Task: estimate the r²SCAN+rVV10 shifted to the HSE06 gap result for K$_{2}$MnNp$_{2}$Se$_{6}$ (space group No. 12).
Answer: direct absorption edge (α = 10 μm⁻¹) 2.28 eV

Task: estimate the r2SCAN meta-GGA result for K$_{3}$OsBr$_{2}$F$_{6}$ (space group No. 12).
Answer: electric field gradient V$_{zz}$ at Os -6.34 ×10²¹ V/m², Os quadrupolar asymmetry parameter η$_{Q}$ 0.95, Os quadrupolar coupling magnitude 132 MHz and maximum osmium nuclear quadrupole resonance (NQR) frequency 75.2 MHz

Task: estimate the GW (G0W0@HSE06) result for AgCuIn$_{2}$Se$_{4}$ (space group No. 121).
Answer: calculated lowest direct bandgap 0.90 eV
Measurements on AgCuIn2Se4 (alloy, I-42d) find a band gap of 1.09 eV (film, 300 K, optical transmission).

Task: estimate the r²SCAN with HSE06 band edges result for magnesium incorporated on the scandium sublattice (MgSc) in ScGeSbO$_{6}$ (space group No. 102) (under the most favorable growth conditions for the defect) (remark: further charges may be stable).
Answer: defect formation enthalpy with the Fermi energy at midgap 0.61 eV